DFT-PBEsol gives rhombohedral ordered ZnS$_{0.5}$Te$_{0.5}$ (No. 160) a unit cell dimension a of 4.044 Å and a unit-cell edge length c of 19.85 Å.

DFT-PBEsol gives vacancy-ordered double perovskite cesium tellurium iodide a unit cell dimension a of 11.61 Å, a density ρ of 4.903 g/cm^3, an average nearest-neighbour interatomic distance of 3.193 Å and a shortest nearest-neighbor distance of 2.933 Å. In the lab, Cs2TeI6 (Fm-3m) shows a = 11.589 Å (10 K, time-of-flight neutron powder diffraction) and a density of 4.7 g/cm³ (cubic).

DFT-PBEsol gives Ru-site Fe in B2 ruthenium aluminide (No. 221) (sublattice concentration 1/16) a unit cell dimension a of 2.973 Å, an average nearest-neighbor distance at the 8-coordinate dopant site of 2.610 Å and a per-atom volume change ΔV/V$_0$ of -0.276 %.

DFT-PBEsol gives vanadium-site W in rhombohedral VTaC$_2$ (No. 166) (doped with 25% tungsten) a unit cell dimension a of 3.067 Å, a unit-cell edge length c of 14.85 Å, an average nearest-neighbor distance at the 6-coordinate dopant site of 2.151 Å and a per-atom volume change ΔV/V$_0$ of 1.910 %.

DFT-r2SCAN gives a substitutional Ga dopant in diamond cubic tin (sublattice concentration 1/32) a unit cell dimension a of 6.537 Å, an average nearest-neighbor distance at the 4-coordinate dopant site of 2.667 Å and a per-atom volume change ΔV/V$_0$ of -1.407 %.

PBE+D3(BJ) gives hexagonal TaSSe (No. 186) a unit cell dimension a of 3.362 Å, a unit-cell edge length c of 12.05 Å, a density ρ of 8.223 g/cm^3, an average nearest-neighbour interatomic distance of 2.509 Å and an average interlayer spacing of 6.025 Å.

DFT-PBE gives a substitutional Pt dopant in fcc copper (sublattice concentration 1/27) a unit cell dimension a of 3.649 Å, an average nearest-neighbor distance at the 12-coordinate dopant site of 2.611 Å and a per-atom volume change ΔV/V$_0$ of 1.441 %.

DFT-PBE gives Zr-site Y (site 2 of 2) in monoclinic zirconia (No. 12) (doped with 12.5% yttrium) a unit cell dimension a of 13.48 Å, a lattice constant b of 4.037 Å, a unit-cell edge length c of 7.127 Å, an average nearest-neighbor distance at the 6-coordinate dopant site of 2.263 Å and a per-atom volume change ΔV/V$_0$ of 2.437 %.

DFT-PBEsol gives Ge-site As in B20 RuGe (sublattice concentration 1/16) a unit cell dimension a of 4.836 Å, an average nearest-neighbor distance at the 13-coordinate dopant site of 2.794 Å and a per-atom volume change ΔV/V$_0$ of 0.305 %.

DFT-r2SCAN gives Al-site Sn (next to 2 Ag and 10 Al) in monoclinic AgAl$_5$ (No. 12) (sublattice concentration 1/30) a unit cell dimension a of 14.82 Å, a lattice constant b of 2.907 Å, a unit-cell edge length c of 4.830 Å, an average nearest-neighbor distance at the 12-coordinate dopant site of 2.937 Å and a per-atom volume change ΔV/V$_0$ of 1.778 %.

DFT-PBE gives O-site F (site 1 of 3) in monoclinic tantalum pentoxide (No. 10) (sublattice concentration 1/20) a unit cell dimension a of 3.866 Å, a lattice constant b of 3.916 Å, a unit-cell edge length c of 6.846 Å, an average nearest-neighbor distance at the 2-coordinate dopant site of 2.044 Å and a per-atom volume change ΔV/V$_0$ of 0.381 %.

DFT-PBEsol gives cristobalite-like germanium diselenide (No. 122) a unit cell dimension a of 5.761 Å and a unit-cell edge length c of 9.643 Å. In the lab, it shows a = 5.731, c = 9.691 Å (powder X-ray diffraction).

DFT-PBEsol predicts that Ge-site Ga (next to 1 Mo, 5 Si and 4 W) in tetragonal ordered W$_{0.5}$Mo$_{0.5}$GeSi (No. 99) (doped with 25% gallium) has a unit cell dimension a of 3.241 Å, a unit-cell edge length c of 8.080 Å, an average nearest-neighbor distance at the 10-coordinate dopant site of 2.675 Å and a per-atom volume change ΔV/V$_0$ of 0.204 %.

DFT-r2SCAN predicts that Te-site Bi (next to 2 Cd, 1 Mg and 1 Zn) in orthorhombic ordered Mg$_{0.25}$Cd$_{0.5}$Zn$_{0.25}$Te (No. 38) (sublattice concentration 1/16) has a unit cell dimension a of 4.519 Å, a lattice constant b of 9.098 Å, a unit-cell edge length c of 12.96 Å, an average nearest-neighbor distance at the 4-coordinate dopant site of 2.823 Å and a per-atom volume change ΔV/V$_0$ of 0.434 %.

DFT-r2SCAN gives Zn-site Ni in trigonal ordered Mg$_{0.5}$Zn$_{0.5}$O (No. 156) (sublattice concentration 1/9) a unit cell dimension a of 3.266 Å, a unit-cell edge length c of 5.109 Å, an average nearest-neighbor distance at the 4-coordinate dopant site of 1.975 Å and a per-atom volume change ΔV/V$_0$ of -0.178 %.

DFT-r2SCAN gives orthorhombic OsB2 (Pmmn) a unit cell dimension a of 2.881 Å, a lattice constant b of 4.693 Å and a unit-cell edge length c of 4.080 Å. As measured, it has a = 2.873 Å (powder XRD, on the paper's own axes).

DFT-PBEsol gives Al-site Zn (4-fold site) in tetragonal LaAuAl$_3$ (No. 107) (sublattice concentration 1/15) a unit cell dimension a of 4.349 Å, a unit-cell edge length c of 10.78 Å, an average nearest-neighbor distance at the 4-coordinate dopant site of 2.603 Å and a per-atom volume change ΔV/V$_0$ of -0.211 %.

PBE+D3(BJ) predicts that trigonal ordered TiS$_{1.5}$Se$_{0.5}$ (No. 156) has a unit cell dimension a of 3.343 Å and a unit-cell edge length c of 11.77 Å.

DFT-PBE gives corundum-type indium oxide a unit cell dimension a of 5.564 Å and a unit-cell edge length c of 14.72 Å. As measured, it has a = 5.49, c = 14.52 Å (corundum type).

DFT-PBEsol predicts that zinc-blende cadmium sulfide (No. 216) has a unit cell dimension a of 5.817 Å, a density ρ of 4.875 g/cm^3, an average nearest-neighbour interatomic distance of 2.519 Å and a mean nearest-neighbour (NN) distance of cadmium for a coordination number of 4 of 2.519 Å. Experimentally, it has a = 5.82 Å (zincblende, synthetic) and a density of 4.82 g/cm³ (cubic).

r²SCAN+D3(BJ) gives monoclinic titanium trisulfide (No. 11) a unit cell dimension a of 4.974 Å, a lattice constant b of 3.400 Å, a unit-cell edge length c of 8.767 Å and a conventional-cell β of 97.36 degrees. Measurements on it find a = 4.948, b = 3.379, c = 8.748 Å (single crystal, single-crystal X-ray diffraction, on the paper's own axes).

rev-vdW-DF2 gives rhombohedral GeBiSbSe$_4$ (No. 160) a unit cell dimension a of 4.065 Å, a unit-cell edge length c of 39.00 Å, a density ρ of 6.420 g/cm^3, an average nearest-neighbour interatomic distance of 2.824 Å and an average interlayer spacing of 13.00 Å.

PBE+D3(BJ) gives Se-site Cl (6-fold site) in rhombohedral bismuth selenide (No. 166) (doped with 16.7% chlorine) a unit cell dimension a of 4.225 Å, a unit-cell edge length c of 27.87 Å, an average nearest-neighbor distance at the 6-coordinate dopant site of 3.161 Å and a per-atom volume change ΔV/V$_0$ of 1.865 %.

DFT-PBE predicts that orthorhombic MnZnF$_4$ (No. 65) has a unit cell dimension a of 6.883 Å, a lattice constant b of 6.930 Å and a unit-cell edge length c of 3.254 Å.